{"formula": "HgZrN₂", "sg": "R-3m, #166", "xc": "LAK", "atomic volume [Å^3/atom]": 14.2}
{"formula": "CuCrSe₂", "sg": "R-3m, #166", "xc": "DFT (PBE)", "total magnetic moment per atom [μB/atom]": 0.76}
{"formula": "HfWS8", "sg": "P422", "xc": "MACE-MPA-0 (machine-learned potential)", "B0 [GPa]": 52}
{"formula": "WGeSi", "sg": "I4mm, #107", "xc": "LAK", "near-Fermi-level density of states (DOS, window half-width ≈ 0.2 eV) [states/eV per atom]": 0.084}
{"formula": "HAlO2", "sg": "Pmmn", "xc": "PBE+D3(BJ)", "modulus of rigidity (Hill average) [GPa]": 51.88, "E_Hill [GPa]": 129.6, "E − E(Pnma) [meV atom⁻¹]": 60.36, "expt.": "HAlO2 (Pmn21): shear modulus = 145.2 GPa (single crystal, Brillouin scattering)"}
{"formula": "LiBiV4O12", "sg": "P-1", "xc": "r2SCAN meta-GGA", "lattice constant a [angstrom]": 5.016, "unit-cell edge length b [angstrom]": 6.922, "unit-cell edge length c [angstrom]": 7.100, "density [g/cm^3]": 4.758, "average nearest-neighbor distance [angstrom]": 1.780, "minimum first-shell coordination distance d_min of Li [angstrom]": 2.202}
{"formula": "Ga3ScO6", "sg": "R3", "xc": "r2SCAN meta-GGA", "me* [m_e]": 0.34}
{"formula": "ordered SrHf₀.₅Ti₀.₅O₃", "sg": "P4mm, #99", "xc": "mBJ", "remark": "doubtful", "me* [m_e]": 0.96}
{"formula": "ilmenite MgSnO₃", "case": "uniaxial ε_[0001] = +1.5%, ε⊥ = 0", "xc": "SevenNet-0 (machine-learned potential)", "total energy per atom referenced to zero strain [meV atom⁻¹]": 1.598, "uniaxial stress (tension positive) [GPa]": 2.896}
{"formula": "GaIn₂AsSb₂", "sg": "Imm2, #44", "xc": "PET-OMat-S (machine-learned potential)", "remark": "without LO-TO splitting", "highest phonon wavenumber at q = 0 (without LO–TO splitting) [cm^-1]": 205}
{"formula": "CsSnClI₂", "sg": "P4/mmm, #123", "xc": "MACE-MPA-0 (machine-learned potential)", "atomic volume [Å^3/atom]": 44.6}
{"formula": "NbAs", "sg": "I4₁md, #109", "case": "+1.2% strain applied along the [001] axis", "xc": "DFT (PBEsol)", "remark": "doubtful: the k-mesh, or the interpolation on it, may be too coarse", "min. optical phonon freq. at Γ (imag. as negative) [cm^-1]": 147.0}
{"formula": "NaLaZr₂O₆", "sg": "P4/mmm, #123", "xc": "DFT (PBE)", "remark": "without LO-TO splitting", "highest phonon wavenumber at q = 0 (without LO–TO splitting) [cm^-1]": 745}
{"formula": "ZnCu₂SnO₄", "sg": "P4mm, #99", "case": "at 4.5 GPa", "xc": "rev-vdW-DF2", "lattice constant a [angstrom]": 3.821, "unit-cell edge length c [angstrom]": 6.778, "density [g/cm^3]": 6.297, "average nearest-neighbor distance [angstrom]": 1.990, "minimum first-shell coordination distance d_min of Cu [angstrom]": 1.932, "longest center-to-vertex distance in the Cu coordination polyhedron [angstrom]": 1.940}
{"formula": "rutile TiO₂", "case": "-0.5% (001) biaxial strain", "xc": "HSE06 hybrid DFT", "calculated lowest direct bandgap [eV]": 3.397, "expt.": "unstrained TiO2 (rutile, P42/mnm): smallest direct gap = 3.2 eV"}
{"formula": "cubic SrF₂", "case": "+2% (110) biaxial strain", "xc": "DFT (PBEsol)", "min. optical phonon freq. at Γ (imag. as negative) [cm^-1]": 190.2, "direction-averaged optical dielectric constant": 2.264, "long-wavelength index of refraction (isotropic average)": 1.505, "expt.": "SrF2 (Fm-3m): electronic permittivity = 2.07 (on a single crystal); unstrained SrF2 (C1, Fm-3m): refractive index = 1.442 (at 589 nm)"}